- hafnium diboride (HfB<sub>2</sub>) [Cmmm, No. 65]: DFT-PBEsol calculated bandgap energy 0.00 eV; vs measured: HfB2 (phase not stated): band gap = 0 eV (metallic, no gap)
- SrCaPt2Cd [Imm2], (010) surface, 8.8 Å film: DFT-PBEsol calculated bandgap energy 0.00 eV
- B1 scandium monosulfide(110) surface, film thickness 3.6 Å: r²SCAN+rVV10 calculated bandgap energy 0.00 eV; vs measured: bulk ScS (Fm-3m): band gap = 0 eV (metallic, no gap)
- GeSc<sub>2</sub>Te<sub>4</sub>(100) surface [I-4m2, No. 119], film thickness 5.8 Å: DFT-PBEsol calculated bandgap energy 0.65 eV